Tersoff (force field) run on 4H-Ge, at a pressure of 1.5 GPa finished: V/N = 22.2 Å³/atom [experiment: Ge (Fd-3m) at ambient pressure: volume = 22.63 Å³/atom (diffraction)]
PET-OMAD-S (machine-learned potential) run on Ti2PdZn (P4/mmm), (001)-plane biaxial strain: -3%, cell clamped out of plane (remark: doubtful: it relaxed to a cell whose proportions differ from the given one's by over 8%; without LO-TO splitting) finished: highest phonon wavenumber at q = 0 (without LO–TO splitting) = 293 1/cm